DFT results

DFT (r2SCAN) gives Cu6InPt in P-6m2, hexagonal (at 2.5 gigapascals) an average volume per atom of 12.9 Å³/atom.
DFT (r2SCAN) gives Ca2Cu2InLaSe6 in Pm, monoclinic an average volume per atom of 24.7 Å³/atom.
DFT (r2SCAN) predicts that HfMgRh4Zn2 in P4/mmm, tetragonal has an average volume per atom of 14.5 Å³/atom.
r2SCAN+D3(BJ) predicts that SiHBr3 in P63 (at 2 GPa) has an average volume per atom of 25.1 Å³/atom.
DFT (r2SCAN) gives CoGeMn in P6_3/mmc, hexagonal (-2.25% [11-20] uniaxial strain) (remark: doubtful) an average volume per atom of 12.6 Å³/atom.
r2SCAN+D3(BJ) gives O2S in Aea2, orthorhombic (at 1 gigapascals) an average volume per atom of 15.8 Å³/atom. Experiment gives O2S (Aea2) at ambient pressure a volume of 18.45 Å³/atom (143 K, diffraction).
DFT (PBEsol) predicts that Ti4AgAl5 in P4/mmm has an average volume per atom of 15.8 Å³/atom.
BEEF-vdW predicts that MoCo3SiGe3 in P1 (at 7.5 GPa) has an average volume per atom of 12.7 Å³/atom.